Calculated properties

1. ZnHgSiTe4 (#82): HSE06 hybrid DFT calculated band-gap energy 1.77 eV
2. L12 In3Sc: DFT (PBE) crystal density 6.907 g/cc, mean distance to the closest neighbouring atom 3.211 Å, cell parameter a 4.541 Å, average distance from the In site to its 12 nearest neighbors 3.211 Å; vs observed: a = 4.46 Å (diffraction)
3. NaAgSe (P4/nmm), -1.5% biaxial strain in the (001) plane: DFT (PBE) (remark: doubtful: the pseudopotential, basis or grid may have caused an error) lowest Γ-point phonon frequency excluding acoustic modes (imaginary reported as negative) 54.22 cm^-1
4. Fe2Pb3O8 (C2): PBE+U mean atomic volume 15.9 Å³ per atom
5. NbTi3Si4 (Pmmm), +1.2% biaxial strain in the (001) plane: PET-OMat-S (machine-learned potential) mean atomic volume 15.3 Å³ per atom
6. WCu5 (P6322): r2SCAN meta-GGA density of states N(E) averaged over approximately EF ± 0.4 eV 0.609 states/eV per atom
7. WS2 (P63/mmc): GW (G0W0 from LDA) calculated band-gap energy 1.36 eV; vs observed: band gap = 1.3 eV (2H, indirect)
8. PbCl2, sheet, +1% uniaxial strain along a shortest lattice vector: DFT (PBEsol) mean distance to the closest neighbouring atom 2.894 Å, thickness excluding van der Waals radii 2.954 Å, smallest first-neighbour distance of chlorine 2.894 Å, largest Cl–ligand distance in the first coordination shell 2.898 Å
9. Sr2TiNbO6 (P4/mmm), -1.5% biaxial strain in the (001) plane: DFT (PBEsol) (remark: without LO-TO splitting) top zone-centre optical mode 808 cm^-1
10. Ta6Ti (#148): EAM (force field) lowest Γ-point phonon frequency excluding acoustic modes (imaginary reported as negative) 76.48 cm^-1
11. InAl3N4 (#215), chemically ordered, P-42m: r2SCAN meta-GGA total-energy difference E − E(ordered P-43m) 0.000 meV/atom
12. CdPt2YP (#129): DFT (PBEsol) mean atomic volume 19.0 Å³ per atom
13. LiO8 (C2/m): PBE+D3(BJ) largest O–ligand distance in the first coordination shell 1.258 Å
14. Zn3SSeTe (#156): PW91 ΔHf -0.62 eV/atom
15. Hf2Zr3O10 (I4/mmm), +3.6% biaxial strain in the (001) plane, other dimensions held: DFT (PBEsol) hole eff. mass (directional harmonic avg.) 0.700 m0, strain energy Es 52.80 meV/atom, half-trace of the in-plane stress tensor (compression negative) 20.77 GPa
16. Nb3Ta (#223): DFT (PBEsol) (remark: without LO-TO splitting) top zone-centre optical mode 240 cm^-1
17. HfAl2MgO6 (#123): DFT-LDA (remark: doubtful: it includes the strain energy of another functional's geometry) ΔHf -3.01 eV/atom
18. Al4N3P (#6), under biaxial strain of +1.5% in the (001) plane: MS2 calculated band-gap energy 0.92 eV
19. δ-MoN (#186), under uniaxial strain of -1% in the [0001] direction: r2SCAN meta-GGA mean transverse strain ε_trans 0.332 %
20. Ag: DFT (PBE) compression modulus 93 GPa; vs observed: bulk modulus = 100 GPa (fcc, commercial purity)
21. Bi2InAg (#71), under biaxial strain of +2% in the (001) plane: MS2 calculated band-gap energy 0.00 eV
22. Ba3ZrTi2O9 (Pmm2), +2.4% biaxial strain in the (001) plane: r2SCAN meta-GGA cell parameter a 4.175 Å, lattice parameter b 12.39 Å, length of lattice vector c 4.081 Å, crystal density 5.843 g/cc, mean distance to the closest neighbouring atom 2.142 Å, smallest first-neighbour distance of zirconium 2.034 Å
23. SnZnCSe (#24), under uniaxial strain of -0.75% in the [010] direction: PBEsol+U mean atomic volume 18.7 Å³ per atom
24. Sn3Si5Ge8 (Cm), Cm order with 29% unlike pairs: revPBE (remark: doubtful: it includes the strain energy of another functional's geometry) energy relative to the Cm ordering with 50% unlike pairs 7.851 meV/atom
25. In3NPAs (#8): MACE-MPA-0 (machine-learned potential) lowest Γ-point phonon frequency excluding acoustic modes (imaginary reported as negative) 43.11 cm^-1
26. Li2Sr2CTe (Pmn21), +1.6% uniaxial strain along [100]: DFT (PBEsol) mean atomic volume 21.8 Å³ per atom
27. MoSe2, 2D slab, +1% uniaxial strain along the shortest lattice vector, other dimensions fixed: DFT (PBE) ionization energy 5.36 eV
28. Y2Mg3As4 (#215): DFT-LDA mean atomic volume 27.9 Å³ per atom
29. GeC7 (#215): PET-OMat-S (machine-learned potential) mean atomic volume 7.2 Å³ per atom
30. PbSn2Si (#25), under biaxial strain of -0.75% in the (001) plane: DFT (PBE) mean atomic volume 33.6 Å³ per atom
31. AlGa2PAs2 (#156), under uniaxial strain of +2.4% in the [0001] direction, other dimensions fixed: MACE-MPA-0 (machine-learned potential) strain energy Es 5.537 meV/atom, applied uniaxial stress (σ > 0 for tension) 3.202 GPa
32. GaInSb2 (#156), under uniaxial strain of +1% in the [11-20] direction: PBE+D3 mean atomic volume 33.0 Å³ per atom